Calculated properties

tetragonal Pb₂ZrRuO₆ (I4/m) by MACE-MPA-0 (machine-learned potential) → E_f -1.9 eV atom⁻¹
orthorhombic W₂MoSi₆ (C222), (001) slab, d_slab = 13.2 Å by PBEsol → surface energy per unit area 2.3 J m-2
tetragonal LiSb (P4/mmm), Au incorporated on the Li sublattice, on 1 of 16 sublattice sites by PBEsol (remark: doubtful) → density of states within about 0.4 eV of the Fermi energy 0.348 states/eV per atom
tetragonal Ca₄AsSbO (I4mm) by HSE06 → theoretical Eg 1.9 eV
vacancy-ordered double perovskite Cs₂HfCl₆, (110) slab, d_slab = 10.9 Å by PBE (remark: doubtful: it includes the strain energy of another functional's geometry) → surface energy per unit area 0.1 J m-2
tetragonal ScPO₄ (I4̄) by PBE → theoretical largest energy gap near the Fermi level 5.152 eV, theoretical E_gap (HOMO-LUMO) 5.152 eV; vs observed: ScPO4 (I41/amd): optical gap = 7.5 eV (powder, exciton peak in VUV luminescence excitation spectrum)
rhombohedral In₂O₃, (0001) slab, d_slab = 9.8 Å by PBE → ionization energy 6.4 eV; vs observed: In2O3 (Ia-3): ionisation energy = 8.15 eV
trigonal Sn₅SiGe₆ (P31m), neutral vacancy on the Ge sublattice (site 3 of 3), 36-atom simulation cell, with respect to the elemental phases by PBEsol (remark: doubtful: it includes the strain energy of another functional's geometry) → formation energy E_f 2.1 eV